{"compound": "Mg2YLa2", "space_group": "I4/mmm", "method": "DFT-r2SCAN", "shear elastic modulus [GPa]": 23, "modulus of elasticity [GPa]": 57}
{"compound": "Sn2SbSe", "space_group": "R-3m", "method": "r2SCAN+rVV10", "ρ_calc [g/cm^3]": 6.65, "formation energy ΔE_cp relative to the most competing phases [meV per atom]": 83, "cohesive energy (E_coh) [eV atom⁻¹]": 3.27, "DOS at E_F [per eV per atom]": 0.62}
{"compound": "Pd2Cr", "space_group": "Immm", "method": "DFT-r2SCAN", "largest atomic magnetic moment [Bohr magnetons]": 3.31, "magnetic polarization J [T]": 0.00, "abs(P(E_F)) [%]": 0.00, "E(lowest non-FM order) − E(FM) [meV per magnetic atom]": -322}
{"compound": "ZnCo2O4", "space_group": "Fd-3m", "method": "r2SCAN+U+rVV10", "ρ_calc [g/cm^3]": 6.30, "formation energy ΔE_cp relative to the most competing phases [meV per atom]": -51}
{"compound": "RhH3", "space_group": "Cmcm", "method": "r2SCAN+rVV10", "interlayer sliding barrier [meV Å⁻²]": 0.36, "energy barrier for interlayer sliding at the more resistant gap if two exist [meV Å⁻²]": 0.36}
{"compound": "AlBa11As9", "space_group": "Iba2", "method": "r2SCAN+rVV10", "magnetic moment [Bohr magnetons per atom]": 0.00}
{"compound": "W2TaLiON4", "space_group": "P-6c2", "method": "DFT-r2SCAN", "ρ_calc [g/cm^3]": 11.03, "formation energy ΔE_cp relative to the most competing phases [meV per atom]": -33, "cohesive energy (E_coh) [eV atom⁻¹]": 6.54}
{"compound": "MnMgGe", "space_group": "Pnma", "method": "DFT-r2SCAN", "shear elastic modulus [GPa]": 40, "modulus of elasticity [GPa]": 101}
{"compound": "SnRuMn", "space_group": "P2_1/m", "method": "DFT-r2SCAN", "atomic volume [Å³ per atom]": 16.4}
{"compound": "Mg2K3RbSb2", "space_group": "P4mm", "method": "DFT-r2SCAN", "theoretical energy gap [eV]": 0.00}
{"compound": "π-SnSe", "space_group": "P213", "method": "DFT-r2SCAN", "atomic volume [Å³ per atom]": 28.6, "lab value": "SnSe (Fm-3m): volume = 27.27 Å³/atom (diffraction)"}
{"compound": "Ag2BeSiO4", "space_group": "Pc", "method": "DFT-r2SCAN", "magnetic moment [Bohr magnetons per atom]": 0.00}